First-principles data

| Compound | Symmetry | System | Method | Remark | Result | expt. |
|---|---|---|---|---|---|---|
| silver | Fm-3m, #225 | Co substitutional, 1-in-27 replacement | GGA-PBE | doubtful | electronic density of states near the Fermi level (within about 0.4 eV) 0.367 states/eV per atom | - |
| full-Heusler TiCo2Sn | - | - | LDA | - | net spin moment 0.5 μ_B/atom | saturation moment per atom 0.5 μB (low temperature compared to Tc, SQUID magnetometry) |
| YFe3 | R-3m, #166 | - | GGA-PBEsol | - | electronic density of states near the Fermi level (within about 0.4 eV) 1.038 states/eV per atom; spin polarization ratio near the Fermi energy -11.29 %; max. atomic spin moment ms 1.951 μB | ordered moment 1.77 μB (polycrystal, for Fe, 2 K, mean over Fe sites) |
| Cu2Ag4GaSn | Amm2, #38 | - | r2SCAN+rVV10 | doubtful: the cell and its end members may not have kept one structure | energy relative to the composition-weighted average of Cu6GaSn and Ag6GaSn in their P-6m2 forms 65.13 meV atom⁻¹ | - |
| IrAl3 | Pm-3m, #221 | - | PW91 | - | electronic density of states near the Fermi level (within about 0.4 eV) 0.285 states/eV per atom | - |
| B20 MnSi | P213 | - | BLYP | - | computed band gap 0.0 eV | band gap 0 eV (a metal, no gap) |
| Ga3Al2P5 | R3m | (11-20) surface, 7.8 Å film | r2SCAN+D3(BJ) | - | computed band gap 1.6 eV | - |
| TaS2 | - | sheet, under +4% of biaxial strain in its plane | r²SCAN | - | work function 6.1 eV | - |
| Cu2AlSn | P-6m2 | - | LDA | doubtful | electronic density of states near the Fermi level (within about 0.4 eV) 0.331 states/eV per atom | - |
| Cd2SSe | P4/nmm | As substituting for S, 1 in 8 | rVV10 | - | energy of substitution 2.0 eV | - |
| Al | Fm-3m | - | GGA-PBE | - | electronic density of states near the Fermi level (within about 0.2 eV) 0.388 states/eV per atom; average Fermi velocity 15.00 10⁵ m/s | - |
| ScAlSi2O7 | C2, #5 | - | r²SCAN | - | directionally averaged hole effective mass (harmonic mean) 2.506 m_0 | - |
| FeNiTlS2 | I-4m2 | - | PET-OMat-S (machine-learned potential) | not the ground state | V/N 19 Å^3/atom | - |
| ordered Zr0.5Ti0.5Se2 | - | two-dimensional crystal | GGA-PBEsol | - | a 3.605 Å; b 6.256 Å; vertical height h between the lowest and highest atoms 3.182 Å | - |
| Y2In | P6_3/mmc, #194 | (11-20) surface plane, 8.0 Å thick film | MACE-MPA-0 (machine-learned potential) | - | surface formation energy 1.0 J/m² | - |
| ordered LiTa0.5Nb0.5O3 | R3, #146 | neutral Nb-on-Ta antisite, 40 atoms per supercell | HSE06@PBE | - | computed largest spacing between adjacent energy levels near the Fermi level 5.933 eV; computed E_LUMO − E_HOMO 5.933 eV | - |
| zinc-blende ZnSe | - | (110) surface plane, 16.2 Å thick film | GGA-PBE | - | average nearest-neighbor distance 2.450 Å; slab thickness between the outermost nuclei 14.53 Å; shortest interatomic distance 2.413 Å | - |
| ordered Mg0.75Zn0.25O | C2/m, #12 | (010) surface plane, 4.5 Å thick film | rigid-ion Morse (force field) | - | surface formation energy 2.0 J/m² | - |
| rock-salt magnesium selenide | Fm-3m, #225 | neutral Cu interstitial, 54-atom supercell, Se-rich conditions | r²SCAN | - | defect formation enthalpy ΔHf 2.5 eV | - |
| ordered MoS1.5Se0.5 | Pm, #6 | two-dimensional crystal, number of layers: 1 | rev-vdW-DF2 | doubtful | electron affinity χ 4.1 eV | - |
| Y3Ru | Pnma | (010) surface, 4.5 Å film | r²SCAN | - | work function 2.8 eV | - |
| LaYGeI2 | R3m, #160 | - | revPBE | doubtful: the gap is so narrow that the bands may be inverted | me* 0.34 m_0 | - |
| GaAlB2N4 | Cm | - | GGA-PBEsol | - | formation enthalpy -0.9 eV per atom | - |
| tungsten mononitride | - | (11-20)-cut slab, roughly 7 Å in thickness, outermost W sites occupied by Mo | vdW-DF-cx | - | work function 4.2 eV | - |